DFT results

Ga6PNAs4 in Cm by GFN1-xTB (tight binding) → volume 21.7 Å³ per atom
magnesium tin nitride (MgSnN2) in R3m, C dopant on a N site (CN) (next to 3 Mg and 1 Sn), substitution level 1/14 by mBJ → net spin moment of the cell 1.074 μB, largest spin moment on one atom 0.514 μB
NiAs-type VP in P63/mmc, (10-10) surface, 13.4 Å film by r²SCAN → work function 4.85 eV
Rh3Si2 in P-3m1, (0001) slab, film thickness 20.2 Å by optB88-vdW → work function 4.99 eV
SiGe in P3m1, neutral vacant Ge site (VGe), supercell of 36 atoms by GGA-PBE → mean outward shift of the defect site's first shell of neighbours -0.238 Å, largest shift of a host atom 0.249 Å
cubic zirconium(III) nitride, Mo dopant on a Zr site (MoZr), substitution level 1/16 by r²SCAN → substitution energy 3.33 eV
Ge5Si in Imm2, (010) slab, 18.2 Å thick hydrogen-passivated film by WC → ionization potential 4.25 eV
PtSeS in P3m1, neutral O interstitial defect (O_{i}), supercell of 36 atoms by r2SCAN+D3(BJ) → density of states within about 0.4 eV of the Fermi level 0.108 states/eV per atom
hafnium(IV) selenide (HfSe2) in P6_3/mmc, atomically thin sheet, thickness of 3 layers by GGA-PBE → ionization potential 5.88 eV
TiTaO4 in Cmmm by GGA-PBEsol → density of states within about 0.2 eV of the Fermi level 0.537 states/eV per atom, spin polarisation near the Fermi level 38.24 %, largest spin moment on one atom 0.398 μB
LaGaAl, (100) film, about 13 Å thick (on the ordered crystal's own axes) by vdW-DF-C09 → density of states within about 0.2 eV of the Fermi level 0.941 states/eV per atom
MgZr in R-3m, (11-20) surface, 10.6 Å film by r²SCAN → density of states within about 0.2 eV of the Fermi level 0.891 states/eV per atom
LiPF6 in R-3, neutral Li interstitial, under +3% of biaxial strain in the (0001) plane (on the ordered crystal's own axes), 32-atom cell by HSE06@PBE → calculated widest gap near the Fermi level 4.910 eV, calculated gap between filled and empty levels 2.291 eV, net spin moment of the cell 1 μB, largest spin moment on one atom 0.338 μB
MoSSe in P3m1, vanadium dopant on a Mo site (site 3 of 4), 25% V substitution by PBE+D3(BJ) → lattice constant a 3.214 Å, lattice constant c 24.50 Å, mean distance from the doped site to its 6 nearest neighbours 2.362 Å, change in volume per atom -1.185 %
B1 lithium chloride, (110) slab, film thickness 19.7 Å by HSE06@PBE → electron affinity 1.31 eV
Ti2PtPdSi2 in Pmn2_1, (100) slab, film thickness 7.6 Å by MACE-MPA-0 (machine-learned potential) → surface energy 2.12 J/m²
titanium orthosilicate (TiSiO4) in Cmmm, Al dopant on a Si site (AlSi), 25% Al substitution by GGA-PBEsol → lattice constant a 6.269 Å, lattice constant b 6.292 Å, lattice constant c 2.819 Å, mean distance from the doped site to its 6 nearest neighbours 1.910 Å, change in volume per atom 1.657 %
dialuminum triselenide (Al2Se3) in Cc, neutral He interstitial defect (He_{i}), supercell of 30 atoms by HSE06@PBE → calculated widest gap near the Fermi level 2.885 eV, calculated gap between filled and empty levels 2.885 eV [experimental value: undoped Al2Se3 (Cc): band gap = 3.1 eV]
1T-hafnium(IV) sulfide, atomically thin sheet, thickness of 5 layers by PBE+D3(BJ) → electron affinity 5.23 eV
bcc columbium, (110) slab, film thickness 4.7 Å by GGA-PBEsol → work function 4.52 eV [experimental value: work function = 4.63 eV ((110) face)]
Cd4S3Se in P3m1, neutral vacant S site (VS) (site 3 of 3), supercell of 32 atoms by HSE06@PBE → calculated widest gap near the Fermi level 1.987 eV, calculated gap between filled and empty levels 1.987 eV
MgCdIn4S8 in F-43m by GGA-PBE → volume 23.5 Å³ per atom
Cu3Ni in Pm-3m, (111) slab, film thickness 4.1 Å by GGA-PBE → work function 4.98 eV
HfWO4 in Pmn21, (100) surface, 9.1 Å film by r²SCAN → ionization potential 2.72 eV